Computed values

When the (100) surface plane of tetragonal FeCoNi₃ (I4mm, #107) (film thickness 4.9 Å) is calculated with HSE06 hybrid DFT, the work function is 4.16 eV.

When Pt on the Zn site in ZnO (site fraction 1/18) is calculated with HSE06 hybrid DFT, the theoretical widest gap near the Fermi level is 1.661 eV, the theoretical gap between filled and empty levels is 1.661 eV, the net spin moment of the cell is 2 μB and the largest spin moment on one atom is 1.319 μB. In the lab, undoped ZnO (P63mc) shows a band gap of 3.4 eV.

We ran PET-OMAD-S (machine-learned potential) on a neutral Sn-site vacancy (site 2 of 3) in orthorhombic Sr₂MgGa₃Sn₄ (C222, #21) (supercell size: 30 atoms, reference: pure elements) (remark: doubtful) and found that its formation energy is 0.11 eV.

When Ga substituting for Al (site 3 of 3) in SrAl12 (C2/m) (1 in 24) is calculated with DFT (PBEsol), the substitution energy is -0.10 eV.

When a neutral Os-site vacancy in trigonal HfOsAs (P31m, #157) (supercell size: 27 atoms, reference: pure elements) is calculated with optB88-vdW (remark: doubtful: it includes the strain energy of another functional's geometry), the formation energy is -0.80 eV.

When monoclinic In₃Al₄P₂As₅ (Cm, #8) is calculated with r²SCAN+D3(BJ)-ATM, the mean electron effective mass is 0.12 m_e.

When a two-dimensional crystal of tetragonal Ti₃Se₂ (I4/mmm, #139) (number of layers: 2) is calculated with rVV10, the density of states within about 0.2 eV of the Fermi level is 0.522 states/eV per atom.

We ran HSE06 hybrid DFT on a neutral N-site vacancy (next to 2 Hf and 4 Zr) in trigonal ordered Hf₀.₅Zr₁.₅N (P-3m1, #164) (supercell size: 36 atoms, reference: pure elements) (remark: doubtful: it includes the strain energy of another functional's geometry) and found that its formation energy is 3.94 eV.

When Mn2IrCo2PdGa2 (P-4m2) is calculated with DFT (PBEsol), the volume is 12.6 Å³/atom.

We ran BEEF-vdW on Nb2NiAs (P21/m) (remark: doubtful: it includes the strain energy of another functional's geometry) and found that its formation energy is -0.44 eV/atom.

When neutral interstitial Te in trigonal Pt₂AgTe₃ (P-3m1, #164) (cell size N_atoms = 36) is calculated with DFT-LDA (remark: doubtful: a label or description may not fit the structure that was computed), the density of states within about 0.4 eV of the Fermi level is 0.289 states/eV per atom.

When the (100) surface plane of orthorhombic AgAlO₂ (Pna2₁, #33) (film thickness 5.3 Å) is calculated with HSE06 hybrid DFT, the mean distance to the nearest neighbour is 1.855 Å, the distance between the film's outermost nuclei is 3.225 Å and the shortest distance between two atoms is 1.728 Å.

We ran HSE06 hybrid DFT on the (110) surface of Ir2ZnGa (P4/mmm) (6.4 Å film) and found that its theoretical band gap is 0.00 eV.

When the (11-20) surface of Sc2InSe (R-3m) (7.3 Å film) is calculated with HISS, the density of states within about 0.2 eV of the Fermi level is 0.645 states/eV per atom.

We ran DFT (PBEsol) on a (101)-oriented slab of TiHg (~14 Å thick, outermost Hg replaced by Ag) (remark: doubtful) and found that its mean distance to the nearest neighbour is 2.820 Å, its height between the outermost atoms is 11.87 Å and its distance from a replaced site to the nearest atom of the rest of the film is 2.861 Å.

When the (11-20) surface plane of trigonal MgZn₃SSe₃ (P3m1, #156) (film thickness 9.9 Å) is calculated with HSEsol, the electron affinity is 3.41 eV.

When neutral interstitial Ir in tetragonal SrIr₂Si₂ (I4/mmm, #139) (supercell size: 25 atoms, reference: pure elements) is calculated with r2SCAN meta-GGA, the formation energy is 2.35 eV.

When a neutral Sn-site vacancy (next to 6 Co) in hexagonal CoCuSn₂ (P-6m2, #187) (supercell size: 32 atoms, reference: pure elements) is calculated with MACE-MPA-0 (machine-learned potential), the formation energy is 3.06 eV.

When a neutral Ge-site vacancy in tetragonal BaAuAgGe₂ (I-4m2, #119) (cell size N_atoms = 25) is calculated with r²SCAN+SOC, the density of states within about 0.4 eV of the Fermi level is 0.362 states/eV per atom.

When neutral He in an interstitial position in tetragonal LaRu₂In₂B (P4/mmm, #123) (cell size N_atoms = 24) is calculated with DFT (PBEsol), the density of states within about 0.4 eV of the Fermi level is 0.436 states/eV per atom.

When ZnHg5Te6 (P31m) is calculated with r2SCAN meta-GGA, the formation energy is -0.25 eV/atom.

We ran DFT (PBEsol) on Te on the Zn site (6-fold site) in tetragonal Zn₂TiO₄ (site fraction 1/8) (remark: doubtful: the moment doesn't fit the electron count, so bands are partly filled on this k-mesh) and found that its net spin moment of the cell is 1.889 μB and its largest spin moment on one atom is 0.349 μB.

We ran WC on Ir on the Pd site in kotulskite (PdTe) (P6₃/mmc, #194) (site fraction 1/16) and found that its density of states within about 0.4 eV of the Fermi level is 0.532 states/eV per atom.

When tetragonal ordered SrSe₀.₈Te₀.₂ (I4/m, #87) is calculated with MACE-MPA-0 (machine-learned potential) (remark: without LO-TO splitting), the highest zone-center phonon frequency is 154 cm-1.